DFT results

Crystal  Symmetry  Case  Functional  Remark  Result  experimental value
Ca$_{4}$ZnCu$_{5}$Sn$_{2}$  Amm2, No. 38  -  vdW-DF2  -  DOS near E$_{F}$ (about ±0.4 eV) 0.442 states/eV per atom  -
C$_{3}$Se$_{8}$  P$\bar{1}$, No. 2  pressure: 2 GPa  mTASK  -  computed E$_{g}$^dir 1.822 eV  -
ordered Mg$_{0.25}$Cd$_{0.25}$Zn$_{0.5}$O  Pmm2, No. 25  -  TASK  -  m$_{e}$* 0.29 m_0  -
Pt$_{3}$CuAl$_{4}$  Pmmm, No. 47  -  DFT (r2SCAN)  -  formation energy from the elements -0.8 eV per atom  -
ordered ScAgTe$_{1.75}$Se$_{0.25}$  R3m, No. 160  -  evGW0@PBEsol  -  computed E$_{g}$^dir 1.280 eV  -
TaPtCoZn  F-43m  -  DFT (LDA)  not the ground state  magnetic moment 0.2 μ_B/atom  -
La$_{2}$NBr$_{2}$  P$\bar{3}$m1, No. 164  -  rev-vdW-DF2  -  formation energy from the elements -1.9 eV per atom  -
In$_{2}$Si$_{2}$O$_{7}$  Fd$\bar{3}$m, No. 227  -  RS-DDH  -  computed E$_{g}$ 4.4 eV  -
Ni6Cu5Al  Immm  -1% uniaxial strain along [010]  DFT (r2SCAN)  -  computed E$_{g}$ 0.0 eV  -
K1 O6 Pb1 Ta2  Fm-3m  -  SevenNet-0 (machine-learned potential)  -  volume 13 Å3/atom  -
Ru$_{2}$CoPt$_{4}$Cu  P4/mmm, No. 123  -  PET-OMat-S (machine-learned potential)  -  softest optical mode frequency at q = 0 (negative if unstable) 77.28 1/cm  -
LaYH$_{2}$I$_{4}$  C2/m, No. 12  -  rVV10  -  volume 29 Å3/atom  -
Sc$_{5}$Ga$_{3}$  P4/mmm, No. 123  -  MACE-MPA-0 (machine-learned potential)  doubtful: it relaxed to a cell whose proportions differ from the given one's by over 8%  formation energy from the elements -0.5 eV per atom  Sc5Ga3 (P63/mcm): formation enthalpy = -475 kJ/mol (give or take 0.021, by high-temperature direct synthesis calorimetry)
CsIF2  P63/mmc  -  DFT-PBEsol  -  computed E$_{g}$ 2.4 eV  -
C$_{7}$H$_{9}$NO$_{2}$S  P1, No. 1  -  HSE06+D3(BJ)  -  computed E$_{g}$^dir 5.148 eV  -
Ge$_{2}$Bi$_{2}$S$_{5}$  -  two-dimensional (2D) nanosheet, cell parameters taken from Ge$_{2}$Bi$_{2}$Se$_{5}$  DFT (r2SCAN)  -  ionization potential 6.1 eV  -
beta-ZnB4O7  -  -  DFT-PBEsol  -  G$_{H}$ 131.0 GPa; VRH Young's modulus 330.3 GPa; Hill-averaged Poisson ratio 0.261; speed of sound (longitudinal, polycrystalline) 10.01 km/s; shear sound speed (polycrystalline) 5.699 km/s  -
WCo$_{2}$Ni  P4/mmm, No. 123  -  SevenNet-0 (machine-learned potential)  -  volume 12 Å3/atom  -
ordered Sn$_{1.5}$Si$_{1.5}$N$_{4}$  Pm, No. 6  -  hybrid DFT (HSE06)  -  computed E$_{g}$^dir 2.902 eV; optical transition energy (median) 9.459 eV  -
Mo$_{8}$Cr  I4/mmm, No. 139  under biaxial strain of +2% in the (001) plane  DFT (r2SCAN)  -  DOS near E$_{F}$ (about ±0.2 eV) 0.595 states/eV per atom; ⟨σ$_{∥}$⟩ (tension positive) 10.18 GPa  -
Ta$_{2}$W$_{3}$  R$\bar{3}$m, No. 166  -  DFT (r2SCAN)  -  DOS near E$_{F}$ (about ±0.2 eV) 0.536 states/eV per atom  -
Mg3NbIr4  P4/mmm  -  DFT-PBEsol  -  computed E$_{g}$ 0.0 eV  -
TiTaO$_{4}$  P2/c, No. 13  -  SevenNet-0 (machine-learned potential)  -  volume 11 Å3/atom  -
InGeSb  R3m, No. 160  -  PET-OMat-S (machine-learned potential)  -  softest optical mode frequency at q = 0 (negative if unstable) 40.47 1/cm  -